cubic Laves phase ZrFe$_2$, -1% isotropic strain within the (001) plane / EAM (force field) / E$_{strained}$ − E$_{unstrained}$: 2.962 meV atom⁻¹ / avg. in-plane stress (+ = tension): -3.486 GPa
MnPt$_2$Li [Fm-3m] / PBEsol (remark: not the ground state) / density of states within about 0.2 eV of the Fermi energy: 0.383 states/eV per atom / mean Fermi speed: 3.819 10⁵ m/s / spin polarisation in the vicinity of the Fermi level: 35.06 % / polycrystalline shear modulus in the Voigt-Reuss-Hill approximation: 62.73 GPa / Hill-averaged Young's modulus: 166.0 GPa / elastic tensor component C$_{11}$: 197.0 GPa
Ti$_4$B$_2$SnPb [P2/m] / MACE-MPA-0 (machine-learned potential) / E$_f$: -0.40 eV/atom
CI3F [Pnma], at 6 GPa / r2SCAN0 / computed lowest direct bandgap: 3.424 eV
C$_5$H$_5$Cl$_3$Ti [P2$_1$/m], external pressure of 1.5 GPa / rVV10 / V/N: 12.8 Å3/atom [experimental value: C5H5Cl3Ti (P21/m) at ambient pressure: volume = 14.71 Å³/atom (296 K, diffraction)]
Pb$_4$Cd$_2$O$_4$BrCl$_3$ [P1], -1.5% isotropic strain within the (010) plane / HSE06 / electron effective mass m*: 0.45 m_e
thiocarbamide [P-42$_1$m] / r²SCAN / hole effective mass (harmonic mean over directions): 2.291 m_e
Pb$_3$CdSe$_4$ [I4/mmm] / mBJ / computed band gap E$_g$: 0.61 eV
CdPtF$_6$ [P-31c], cell parameters taken from ZnPtF$_6$ / HSE06 / computed lowest direct bandgap: 4.660 eV
TaNb$_2$W$_4$Cr [R-3m] / BLYP / density of states within about 0.2 eV of the Fermi energy: 0.562 states/eV per atom
Mg$_3$Nb$_6$O$_{11}$ [P-3m1], -0.75% isotropic strain within the (10-10) plane / GW (G0W0@r2SCAN) / computed lowest direct bandgap: 1.674 eV
LaCN2Cl [P21/m], -3.6% biaxial strain in the (001) plane / PBEsol / V/N: 14.9 Å3/atom [experimental value: unstrained LaCN2Cl (P21/m): volume = 15.92 Å³/atom (diffraction)]